According to r2SCAN meta-GGA, Re<sub>4</sub>CrSi<sub>3</sub> (I4/mcm) has a D<sub>calc</sub> of 13.96 g/cm³, a mean nearest-neighbor separation of 2.449 Å, a cell length a of 9.406 Å, a c-axis lattice parameter of 4.736 Å and an avg. NN distance at the Re site (15 neighbors) of 2.803 Å. According to PET-OMat-S (machine-learned potential), ordered Mg<sub>0.25</sub>Cd<sub>0.75</sub>Se<sub>0.25</sub>Te<sub>0.75</sub> (P3m1) (biaxial ε<sub>∥</sub> = -1.2%, (0001) plane) has an average volume per atom of 33.7 A^3/atom. According to DFT (PBEsol), ordered CuZn<sub>0.5</sub>Cd<sub>0.5</sub>GaS<sub>3</sub> (P1) has a reciprocal of the direction-averaged inverse hole effective mass of 0.318 mₑ. According to DFT (PBEsol), Ir<sub>2</sub>Ni<sub>4</sub>In<sub>2</sub>C (P4/mmm) has a density of states within about 0.2 eV of the Fermi energy of 0.397 states/eV per atom. At the DFT (PBEsol) level, Sc4CSeS2 (P-1) (+2.4% biaxial strain in the (001) plane) shows an average volume per atom of 17.1 A^3/atom. According to LAK, Mg<sub>2</sub>LuSbO<sub>6</sub> (R3) (remark: doubtful: the cell isn't fully relaxed) has a CBM effective mass of 0.41 mₑ. At the DFT (PBEsol) level, PuPd2Si2 (I4/mmm) (+1.6% biaxial strain in the (110) plane) shows a cell length a of 4.013 Å, a c-axis lattice parameter of 10.41 Å, a D<sub>calc</sub> of 10.17 g/cm³, a mean nearest-neighbor separation of 2.531 Å, a shortest center-to-vertex distance in the Si coordination polyhedron of 2.355 Å and a largest Si–ligand distance in the first coordination shell of 2.461 Å. At the r2SCAN meta-GGA level, Zn<sub>3</sub>V<sub>2</sub>O<sub>8</sub> (R-3m) (biaxial ε<sub>∥</sub> = +2%, (0001) plane) shows a calculated E<sub>g</sub> (direct) of 3.192 eV. In experiments on unstrained Zn3V2O8 (Cmce), the band gap is 2.96 eV (powder, UV-vis absorption edge with integrating sphere).